First-principles data

## CuMn2BiSe4 (Cm), -2% [010] uniaxial strain
PET-OMat-S (machine-learned potential) results
volume: 26.4 Å3/atom

## Cs2LiGaCl6 (R-3m), in the unit cell of Cs2LiScCl6
DFT (PBE) results
remark: doubtful
directionally averaged hole effective mass (harmonic mean): 2.257 m0

## PbAl7 (P4/mmm)
DFT (r2SCAN) results
remark: doubtful
mean density of states in a window of roughly ±0.2 eV centred on E_F: 0.374 states/eV per atom

## cadmium dichloride (CdCl2) (Fm-3m)
PBE+D2 results
ε_∞ (isotropic average): 4.381
long-wavelength refractive index n_∞ averaged over polarisation directions: 2.093
optical anisotropy Δn (n_e − n_o): 0.000
observed: CdCl2 (R-3m): refractive index = 1.85 (at 589 nm, middle principal value)

## Cd4Hg2STe5 (P3m1), +1% [0001] uniaxial strain
DFT (PBE) results
computed energy gap: 0.00 eV

## CsRbCrO3 (Cmce)
DFT (r2SCAN) results
total magnetic moment per atom: 0.00 Bohr magnetons per atom

## Sr2HfRuO6 (I4/m)
DFT (PBE) results
total magnetic moment per atom: 0.20 Bohr magnetons per atom

## Cs2AgYBr6 (P4/mmm), P4/mmm order with 67% unlike pairs
PET-OMAD-S (machine-learned potential) results
total energy with respect to the Fm-3m-ordered phase: 25.54 meV/atom

## EuRu2GaAs (I4mm)
MACE-MPA-0 (machine-learned potential) results
lowest zone-centre optic mode frequency (negative when imaginary): 66.95 cm⁻¹

## Ca4Te3Se (Pm-3m)
mBJ results
directionally averaged hole effective mass (harmonic mean): 0.394 m0

## FeCoZnSi (F-43m), pressurized to 3 GPa
SCAN results
total magnetic moment per atom: 1.00 Bohr magnetons per atom

## LaHg2 (P6/mmm), -3% biaxial strain in the (0001) plane, other dimensions held
PET-OMat-S (machine-learned potential) results
lowest zone-centre optic mode frequency (negative when imaginary): 38.10 cm⁻¹

## ordered Ta0.5Nb0.5P (Pmm2), ordered Pmm2 structure with 25% unlike-atom pairs
DFT (PBE) results
volume: 15.9 Å3/atom

## VHfZrNbO8 (I-4), pressurized to 3 GPa
DFT (PBEsol) results
total magnetic moment per atom: 0.17 Bohr magnetons per atom

## Pt4Ni2CuAgAl8 (Imm2), biaxial ε_∥ = +3%, (001) plane
DFT (PBE) results
distance from Al to its farthest first-shell neighbor: 3.331 Å
out-of-plane strain ε_⊥ for the (001) orientation: -4.109 %

## HfZrSiO6 (P3m1)
DFT (PBEsol) results
formation energy from the elements: -2.93 eV atom⁻¹

## GeSe2, sheet, on the lattice of GeS2
PBE+SOC results
electron affinity χ: 3.89 eV

## Ge2Si5C5 (P3m1), pressurized to 0.5 GPa
DFT-LDA results
mean density of states in a window of roughly ±0.4 eV centred on E_F: 0.207 states/eV per atom

## copper tantalum selenide (Cu3TaSe4) (P-43m)
DFT (PBE) results
remark: without LO-TO splitting
highest optical phonon frequency at Γ: 270 cm⁻¹

## Zr4AgCu (C2/m), +0.75% uniaxial strain along [010]
DFT (PBEsol) results
mean density of states in a window of roughly ±0.2 eV centred on E_F: 0.661 states/eV per atom
elastic strain energy: 0.323 meV/atom
uniaxial stress (tension positive): 0.757 GPa

## tetragonal pentatungsten trisilicide, -1% [001] uniaxial strain
DFT-LDA results
computed energy gap: 0.00 eV
observed: unstrained W5Si3 (I4/mcm): band gap = 0 eV (a metal, no gap)

## BaSr2Ti3O9 (P-3m1)
SevenNet-0 (machine-learned potential) results
volume: 12.6 Å3/atom

## Al3SbP2 (Cc)
DFT-LDA results
remark: doubtful
electron band mass: 0.32 m0

## CdHgPCl (Pmm2), biaxial ε_∥ = +2.4%, (010) plane
HSE06@PBE results
computed energy gap: 1.70 eV